First-principles data

PtRhCu2 (space group R3m) | SevenNet-l3i5 (machine-learned potential) | Hill shear modulus: 60.64 GPa | Young's modulus (Voigt–Reuss–Hill average): 164.8 GPa | elastic stiffness constant C11: 316.5 GPa | elastic stiffness constant C12: 170.6 GPa | elastic stiffness constant C13: 124.2 GPa | elastic stiffness constant C33: 291.2 GPa
BaSrMg4As4 (space group P-3m1) | PET-MAD-S 1.6 (machine-learned potential) | ΔEf: -1.16 eV atom⁻¹
ordered PbZr0.5Hf0.5O3 (space group Pmm2) | DFT-PBE (remark: doubtful) | direction-averaged hole mass mh (harmonic mean): 0.542 m0
PbFCl (space group P63/mmc), +0.5% uniaxial strain parallel to [0001] | PET-MAD-S 1.6 (machine-learned potential) | cell volume per atom: 21.3 Å³/atom; vs measured: unstrained PbFCl (P4/nmm): volume 20.32 Å³/atom (diffraction)
Ni5Te8 (space group P-3m1) | DFT-PBE | unit-cell edge length a: 7.848 Å | c: 5.338 Å | mass per unit volume: 7.665 g/cm³ | average nearest-neighbor distance: 2.614 Å | shortest Te–neighbor distance in the first coordination shell: 2.607 Å | maximum first-shell bond length around tellurium: 2.662 Å
Ga2NAs (space group P-4m2) | PBE0 (remark: doubtful: the run may have ended in a false, metastable or unconverged electronic or spin state) | theoretical minimum direct band gap: 0.678 eV
ordered Mg0.75Cd0.25S (space group P-43m), -4.5% isotropic strain within the (111) plane | GLLB-SC | direction-averaged hole mass mh (harmonic mean): 0.685 m0
CrSBr (space group Pmmn), at 2 GPa | rev-vdW-DF2 (remark: without LO-TO splitting) | ω_max(Γ): 364 1/cm; vs measured: CrSBr (orthorhombic layered, Pmmn) at ambient pressure: highest zone-centre phonon 367.5 cm⁻¹ (single crystal, Raman scattering)
ordered Hf0.5Zr0.25Ti0.25O2 (space group Amm2) | TPSS (remark: doubtful: it includes the strain energy of another functional's geometry) | ΔEf: -3.37 eV atom⁻¹
ordered MoS0.75Se0.75Te0.5 (space group P3m1) | PBE+D3(BJ) | theoretical minimum direct band gap: 0.621 eV
Ba3Nb2SnO9 (space group P4/mmm) | DFT-PBEsol | ΔEf: -2.78 eV atom⁻¹
Fe2Co2N (space group P4/mmm), pressurized to 7.5 GPa | optB88-vdW | DOS near EF (about ±0.2 eV): 1.008 states/eV per atom | spin polarization near the Fermi level: -21.30 % | largest local magnetic moment (spin contribution): 2.179 Bohr magnetons
B2 TiRu, pressurized to 1.5 GPa | DFT (LDA) | DOS near EF (about ±0.2 eV): 0.259 states/eV per atom | mean carrier speed at the Fermi energy: 7.570 10⁵ m/s
CoNiAl2 (space group R3m) | PET-OMat-S (machine-learned potential) (remark: without LO-TO splitting) | ω_max(Γ): 371 1/cm
Co2GeSi (space group P21), +1.5% uniaxial strain along [100] | DFT-PBE | E(ε) − E(0): 1.617 meV atom⁻¹ | tension-positive uniaxial stress: 3.006 GPa
CSi2N4 (space group P21/m) | PET-OMAD-S (machine-learned potential) (remark: without LO-TO splitting) | ω_max(Γ): 1196 1/cm